DFT results

Calculations on t-Te with PBEsol yield a volume of 32.1 Å^3/atom. When it is measured, the volume is 33.77 Å³/atom (diffraction).
Calculations on orthorhombic CaGePd₃ (Imma) (keeping the BaPd₃Ge lattice) with r2SCAN yield a K0 of 43 GPa.
Calculations on trigonal S₄Te₂V₂W (P3m1) (keeping the Ta₂WS₄Te₂ lattice) with HSE06+D3(BJ) yield a computed bandgap energy of 0.00 eV.
With PET-OMat-S (machine-learned potential), we obtain for tetragonal HgS (I4̄m2) a Hill shear modulus of 17.40 GPa, an aggregate Young's modulus Y (VRH) of 46.46 GPa, a C11 of 76.28 GPa, a C12 of 23.64 GPa, a C13 of 40.80 GPa and a C33 of 59.47 GPa.
With GAM, we obtain for cubic BaCrO₆SnSr (F4̄3m) a volume of 13.4 Å^3/atom.
With r2SCAN, we obtain for orthorhombic IrPd₂ (Pnma) a computed bandgap energy of 0.00 eV.
Calculations on orthorhombic CoHO₃Sr₂ (Immm) with HSE06 yield a net spin moment of 0.05 μB per atom.
Calculations on hexagonal GaMgZn (P6₃/mmc) with LDA yield an electronic density of states near the Fermi level (within about 0.2 eV) of 0.319 states/eV per atom.
Calculations on orthorhombic ordered Ba₀.₅Sr₀.₅MgIn₃ (C222) ((001) biaxial strain, ε = -3%) with HSE06 yield a computed bandgap energy of 0.00 eV.
With r2SCAN, we obtain for orthorhombic ordered NbPdGe₀.₅Si₀.₅ (Pmc2₁) a crystal density of 8.936 g/cm³, a mean nearest-neighbor separation of 2.510 Å, a cell parameter a of 3.771 Å, a b-axis length of 7.551 Å, a unit cell dimension c of 6.517 Å and a mean Nb-site bond distance (CN = 13) of 2.920 Å.
With MACE-MPA-0 (machine-learned potential), we obtain for tetragonal Mo₄RuTi₅ (P4/mmm) (remark: without LO-TO splitting) a maximum zone-center phonon frequency (no LO-TO splitting) of 286 1/cm.
Calculations on orthorhombic Ag₃NbSe₂Te₂ (Fmm2) with PBEsol+D3(BJ) (remark: doubtful: it relaxed to a cell whose proportions differ from the given one's by over 8%) yield a volume of 23.1 Å^3/atom.
Calculations on trigonal Ba₃MgO₈Rh₂ (P3̄m1) with MACE-MPA-0 (machine-learned potential) yield a lowest optical phonon frequency at Γ (imaginary shown as negative) of -163.7 1/cm.
With WC, we obtain for trigonal ordered Ta₂V₃Ge₀.₅Si₀.₅ (P3̄m1) ((0001) biaxial strain, ε = -1%) a computed bandgap energy of 0.00 eV.
With r2SCAN, we obtain for rhombohedral AlCo₄Mn₂Sn (R3̄m) (keeping the Mn₂Co₄AlGe lattice) a polycrystalline transverse sound velocity of 3.801 km/s and a Debye temperature (elastic) of 560.5 K.
With r2SCAN, we obtain for rhombohedral CdPb₄S₃Se₂ (R3m) a cell parameter a of 4.209 Å, a unit cell dimension c of 51.59 Å, a crystal density of 7.522 g/cm³ and a mean nearest-neighbor separation of 2.942 Å.
With PBEsol+DMFT, we obtain for tetragonal FeNbNi₂ (P4/mmm) a largest long-lived d-shell local moment in the paramagnetic state of 1.781 μ_B, a max. d-shell μ_inst of 2.282 μ_B and a QP mass enhancement of 2.829.
Calculations on trigonal ordered Zn₀.₃₇₅Hg₀.₆₂₅Se₀.₅Te₀.₅ (P3m1) (ordering with Cm symmetry, 50% of pairs unlike) with PET-MAD-S 1.6 (machine-learned potential) yield an enthalpy of formation of -0.39 eV/atom.
With r2SCAN-L, we obtain for tetragonal Cu₃FeNi₂Pd₂ (P4mm) a net spin moment of 0.52 μB per atom.
Calculations on triclinic C₂₂H₁₈O₂ (P1̄) (pressure: 3 GPa) with DD-PBE0 yield a computed minimum direct energy gap of 4.040 eV.
With r2SCAN, we obtain for SrLaLiSTe2 (Cmcm) a volume of 29.6 Å^3/atom.
With PET-MAD-S 1.6 (machine-learned potential), we obtain for hexagonal AsC₂SbSc₄ (P6̄m2) a K0 of 94 GPa.
Calculations on C4Cl6 (C2/m) with HSE06+D3(BJ) yield an effective mass of electrons of 1.58 m0.
Calculations on orthorhombic CoEuP₂Rh₄ (Immm) with PET-OMat-S (machine-learned potential) yield a volume of 15.2 Å^3/atom.